Simulation summary

At the r2SCAN meta-GGA level, a neutral Al vacancy (11-fold site) in delta-Pd2Al3 in P-3m1 (30-atom cell) shows a N(E) within ~0.4 eV of EF of 0.277 states/eV per atom.
According to r2SCAN+rVV10, the neutral He interstitial (Heᵢ) in TiO₂-II in Pbcn (24-atom host supercell, O-rich regime) (remark: doubtful: it includes the strain energy of another functional's geometry) has an E_form of 1.75 eV.
According to LAK, the neutral B interstitial (Bᵢ) in TaW₂MoSi₈ in P2/m (supercell of 24 atoms) has a N(E) within ~0.4 eV of EF of 0.151 states/eV per atom.
According to DFT (PBEsol), FeCo₃ in P-6m2 has a N(E) within ~0.4 eV of EF of 1.232 states/eV per atom, an electron spin polarization in an energy window around EF of -23.87 % and a maximum site-projected spin moment of 2.086 μ_B.
At the DFT (PBE) level, ordered Cd₀.₅Zn₀.₅O in P3m1 shows a formation enthalpy of -1.16 eV/atom.
According to DFT (PBE), the (11-20) surface of Pb2SeTe in R-3m (6.6 Å film) (remark: doubtful: it includes the strain energy of another functional's geometry) has a γ_surf of 0.42 J m⁻².
According to PET-OMat-S (machine-learned potential), a substitutional Fe impurity at the W site (FeW) (site 2 of 2) in NbW₂MoSe₈ in Pmm2 (1 out of 4) (remark: doubtful: it includes the strain energy of another functional's geometry) has an energy of substitution of 1.02 eV.
At the DFT (PBE) level, a substitutional P impurity at the N site (PN) in Zr₂N in P4₂/mnm (1 out of 8) shows a N(E) within ~0.4 eV of EF of 0.495 states/eV per atom.
According to DFT (PBEsol), a substitutional As impurity at the Se site (AsSe) (site 2 of 4) in Al₂Se₃ in R3 (1 out of 24) has an energy of substitution of 1.08 eV.
According to rev-vdW-DF2, the CuNbO₃ (100) surface in C2/m (10.2 Å thick film) has a computed band gap Eg of 1.39 eV. When bulk CuNbO3 (phase not stated) is measured, the band gap is 2.0 eV (approximate).
At the PW91 level, a substitutional Ge impurity at the P site (GeP) (next to 3 Ga and 1 In) in InGa₂P₃ in Cm (-3.6% biaxial strain in the (11-20) plane (cubic {110}), 1 in 12 substituted) (remark: doubtful: it includes the strain energy of another functional's geometry) shows an energy of substitution of 1.47 eV.
At the RPBE level, the cubic ZnS (110) surface (5.7 Å thick film) shows an electron affinity (EA) of 3.12 eV. When it is measured, the electron affinity is 3.8 eV ((110) face, photoemission ionisation energy minus band gap).
According to DFT (PBEsol), a (0001) film of Sb (about 15 Å thick, with Bi for the outermost Sb) has a mean nearest-neighbour (NN) spacing of 2.945 Å, a z_max − z_min of the atomic positions of 12.80 Å and a nearest-neighbour separation between a substitutional atom and the host film of 2.970 Å.
According to DFT (PBE), a sheet of ordered Al₀.₅Ga₀.₅N has a computed band gap Eg of 2.62 eV.
At the r2SCAN meta-GGA level, a neutral O monovacancy (VO) (3-fold site) in Zr₃GeO₈ in I-42m (24-atom simulation cell, with respect to the elemental phases) (remark: doubtful: it includes the strain energy of another functional's geometry) shows an E_form of 6.54 eV.
According to DFT (PBE), the PtGe₂ (010) surface in Pnnm (12.6 Å thick film) has a γ_surf of 1.02 J m⁻².
At the DFT (PBEsol) level, a sheet of As₃SbSe₃Te₃ (remark: doubtful) shows an electron affinity (EA) of 4.76 eV.
According to DFT (PBE), a neutral Se vacancy (3-fold site) in a sheet of Sb2Se2Te (under -1.5% of biaxial strain in its plane, 35-atom cell) (remark: doubtful) has an electron affinity (EA) of 4.49 eV.
According to PBE+D3(BJ), a neutral Mo antisite on the Nb site (MoNb) in NbMoS₂Se₂ in P-6m2 (supercell of 24 atoms) (remark: doubtful) has a N(E) within ~0.4 eV of EF of 0.343 states/eV per atom.
At the DFT (PBE) level, a substitutional B impurity at the Si site (BSi) (site 2 of 2) in ordered Ge₁.₅Si₁.₅N₄ in C2 (1 out of 6) shows an energy of substitution of 2.73 eV.
At the HSE06@PBE level, the wurtzite SiC (10-10) surface (13.3 Å layer with hydrogen surface passivation) shows an electron affinity (EA) of 1.96 eV.
At the RPBE level, W substituting for Nb in Nb2N in P-3m1 (1 in 18) shows a N(E) within ~0.4 eV of EF of 0.469 states/eV per atom.
According to HSE06@PBE, the Ta₂O₅ (100) surface in Cmmm (7.7 Å thick film) has an ionization potential (IP) of 7.69 eV.
According to vdW-DF-C09, the α-CuV₂O₆ (100) surface in P-1 (10.0 Å thick film) has an E_vac − EF of 6.20 eV.
At the r2SCAN meta-GGA level, ordered Ba₀.₅Sr₀.₅PbO₃ in Imm2 shows an electron effective mass m* of 0.44 mₑ.
According to DFT-LDA, the t-HfO₂ (100) surface (7.2 Å thick film) has an electron affinity (EA) of 2.80 eV. Measurements on HfO2 (phase not stated) find an electron affinity of 2.5 eV.
At the DFT-LDA level, the MnP-type PtSi (100) surface (14.0 Å thick film) (remark: doubtful: the k-mesh, or the interpolation on it, may be too coarse) shows a N(E) within ~0.2 eV of EF of 0.299 states/eV per atom.
At the PW91 level, NbMoWS₆ in P1 (remark: doubtful) shows a N(E) within ~0.4 eV of EF of 0.323 states/eV per atom.
According to DFT (PBEsol), Zr₃CN in R3c has a N(E) within ~0.4 eV of EF of 0.604 states/eV per atom.
According to PET-MAD-S 1.6 (machine-learned potential), the ordered Ta₀.₅Nb₀.₅As (010) surface in Imm2 (3.4 Å thick film) has a γ_surf of 1.81 J m⁻².
According to SevenNet-l3i5 (machine-learned potential), ordered Hg₀.₁₂₅Zn₀.₈₇₅Se₀.₅S₀.₅ in Pm has a G_VRH of 22.32 GPa, a Young's modulus (Voigt–Reuss–Hill average) of 59.59 GPa, a Γ-point frequency of the computational cell's topmost phonon branch of 296.9 cm⁻¹ and a ΔE_mix vs. Pm HgZn₇S₈ and Pm HgZn₇Se₈ of 3.904 meV/atom.
According to DFT (PBE), a neutral Pt antisite on the In site (PtIn) in LiPtIn₂ in Fm-3m (32-atom simulation cell, with respect to the elemental phases) has an E_form of -0.05 eV.